Simulation summary

According to PET-OMat-S (machine-learned potential), hcp yttrium (space group P6<sub>3</sub>/mmc, No. 194) ((0001) in-plane biaxial strain of +1.2%) has a lowest zone-centre optic mode frequency (negative when imaginary) of 81.12 cm^-1. According to MACE-MPA-0 (machine-learned potential), BaCaZr<sub>2</sub>O<sub>6</sub> (space group Amm2, No. 38) has a lowest zone-centre optic mode frequency (negative when imaginary) of -93.04 cm^-1. According to GGA-PBEsol, tetragonal strontium titanate (space group I4/mcm, No. 140) ((001) in-plane biaxial strain of -0.75%) has a lowest zone-centre optic mode frequency (negative when imaginary) of -86.78 cm^-1, an average high-frequency dielectric constant of 6.361 and a polarization-averaged long-wavelength refractive index of 2.522. In the lab, unstrained SrTiO3 (Pm-3m) shows a refractive index of 2.3853 (at 640 nm). In the lab, unstrained SrTiO3 (cubic perovskite, Pm-3m) shows an electronic permittivity of 5.1 (single crystal, ellipsometry). According to GGA-PBEsol, Sr3ZrTi2O9 (space group P4/mmm) has a lowest zone-centre optic mode frequency (negative when imaginary) of -187.3 cm^-1. At the RPBE level, gallium (space group Cmce, No. 64) ((001) in-plane biaxial strain of -1.2%) shows a lowest zone-centre optic mode frequency (negative when imaginary) of 53.14 cm^-1. At the CHGNet 0.3.0 (machine-learned potential) level, Ga2S3 (space group R-3c) (+3.6% biaxial strain in the (0001) plane) shows a lowest zone-centre optic mode frequency (negative when imaginary) of 36.02 cm^-1. According to GGA-PBE, otavite (cadmium carbonate) (space group R-3c, No. 167) has a lowest zone-centre optic mode frequency (negative when imaginary) of 93.44 cm^-1, an average high-frequency dielectric constant of 3.322, a polarization-averaged long-wavelength refractive index of 1.823 and an optical anisotropy Δn (n<sub>e</sub> − n<sub>o</sub>) of -0.254. Experimentally, it has a refractive index of 1.612 (otavite, calcite type, at 589 nm, along c). At the PET-MAD-S 1.6 (machine-learned potential) level, Th<sub>3</sub>Al<sub>2</sub> (space group P4/mbm, No. 127) ((001) plane strained biaxially by +3%, remaining dimensions unchanged) shows a lowest zone-centre optic mode frequency (negative when imaginary) of 45.79 cm^-1. According to PBEsol+D3(BJ), Cd<sub>2</sub>TeSe (space group P-4m2, No. 115) has a lowest zone-centre optic mode frequency (negative when imaginary) of 33.81 cm^-1. According to PET-OMat-S (machine-learned potential), NbNiSi<sub>2</sub> (space group Pmm2, No. 25) has a lowest zone-centre optic mode frequency (negative when imaginary) of 25.88 cm^-1. At the GGA-PBE level, GaRu<sub>3</sub>C (space group Pm-3m, No. 221) shows a lowest zone-centre optic mode frequency (negative when imaginary) of -66.99 cm^-1. At the GGA-PBEsol level, Ti<sub>2</sub>ZrSi<sub>2</sub> (space group I4/mmm, No. 139) shows a lowest zone-centre optic mode frequency (negative when imaginary) of 167.9 cm^-1. According to SevenNet-0 (machine-learned potential), LiIrSc<sub>2</sub> (space group Fm-3m, No. 225) has a lowest zone-centre optic mode frequency (negative when imaginary) of 73.43 cm^-1. At the r²SCAN level, YGa<sub>2</sub> (space group P6/mmm, No. 191) (+1.5% strain applied along the [0001] axis) (remark: doubtful: two programs disagree under PBEsol) shows a lowest zone-centre optic mode frequency (negative when imaginary) of 27.30 cm^-1. At the GGA-PBE level, YSc<sub>2</sub>InN<sub>4</sub> (space group I4/mmm, No. 139) (remark: doubtful) shows a lowest zone-centre optic mode frequency (negative when imaginary) of 92.28 cm^-1, an average high-frequency dielectric constant of 10.24 and a polarization-averaged long-wavelength refractive index of 3.200. At the GGA-PBEsol level, wurtzite SiGe (space group P63mc) (+3.6% biaxial strain in the (0001) plane, other dimensions held) shows a lowest zone-centre optic mode frequency (negative when imaginary) of 69.69 cm^-1. At the GGA-PBE level, HgSnCO (space group R3m, No. 160) (+1.8% shear, axes [1-100] and [0001]) shows a lowest zone-centre optic mode frequency (negative when imaginary) of 30.63 cm^-1. At the GGA-PBE level, Al<sub>4</sub>SbP<sub>3</sub> (space group P-43m, No. 215) shows a lowest zone-centre optic mode frequency (negative when imaginary) of 101.5 cm^-1. At the PET-OMat-S (machine-learned potential) level, lead zirconate (space group Amm2, No. 38) (at 6 gigapascals) shows a lowest zone-centre optic mode frequency (negative when imaginary) of -63.83 cm^-1. According to PBE+D3, fluorite-type AuGa<sub>2</sub> has a lowest zone-centre optic mode frequency (negative when imaginary) of 147.1 cm^-1. According to SevenNet-l3i5 (machine-learned potential), HfSn3S8 (space group I-42m) has a lowest zone-centre optic mode frequency (negative when imaginary) of -32.09 cm^-1. At the GGA-PBEsol level, In<sub>2</sub>PAs (space group P3m1, No. 156) (-1.5% strain applied along the [0001] axis) shows a lowest zone-centre optic mode frequency (negative when imaginary) of 41.95 cm^-1. According to PET-OMAD-S (machine-learned potential), In<sub>2</sub>LiGe (space group F-43m, No. 216) has a lowest zone-centre optic mode frequency (negative when imaginary) of 60.32 cm^-1. According to GGA-PBEsol, RuNiAl2 (space group P4/mmm) (-1.6% biaxial strain in the (001) plane) has a lowest zone-centre optic mode frequency (negative when imaginary) of 175.8 cm^-1. According to CHGNet 0.3.0 (machine-learned potential), tetragonal zirconia ((001) plane strained biaxially by -3.6%, remaining dimensions unchanged) has a lowest zone-centre optic mode frequency (negative when imaginary) of 102.1 cm^-1. At the WC level, Rb<sub>3</sub>BrI<sub>2</sub> (space group P-3m1, No. 164) shows a lowest zone-centre optic mode frequency (negative when imaginary) of 39.38 cm^-1. At the vdW-DF-cx level, CdI2-type titanium ditelluride shows a lowest zone-centre optic mode frequency (negative when imaginary) of 99.13 cm^-1. At the SevenNet-0 (machine-learned potential) level, Mn<sub>2</sub>Au (space group I4/mmm, No. 139) (remark: not the ground state; doubtful: it relaxed to a cell whose proportions differ from the given one's by over 8%) shows a lowest zone-centre optic mode frequency (negative when imaginary) of 132.0 cm^-1. According to GGA-PBEsol, potassium tetrabromopalladate(II) (space group P4/mmm, No. 123) has a lowest zone-centre optic mode frequency (negative when imaginary) of 47.31 cm^-1. According to EAM (force field), Fe<sub>5</sub>Pt<sub>3</sub>Ni<sub>2</sub> (space group P4/mmm, No. 123) has a lowest zone-centre optic mode frequency (negative when imaginary) of 48.81 cm^-1. According to GGA-PBEsol, PbZnSeTe (space group P3m1, No. 156) has a lowest zone-centre optic mode frequency (negative when imaginary) of 18.40 cm^-1. According to GGA-PBEsol, copper(I) selenide (space group R-3m, No. 166) has a lowest zone-centre optic mode frequency (negative when imaginary) of -60.88 cm^-1.